DFT results

ErMn₂Si₂ (space group I4/mmm) / DFT-PBEsol / near-Fermi-level density of states (DOS, window half-width ≈ 0.2 eV) 1.869 states/eV per atom / near-E_F spin polarization -72.67 % / maximum site-projected spin moment 2.568 μ_B; vs experimental value: ordered moment = 8.9 μB (for Er, 1.8 K, neutron powder diffraction)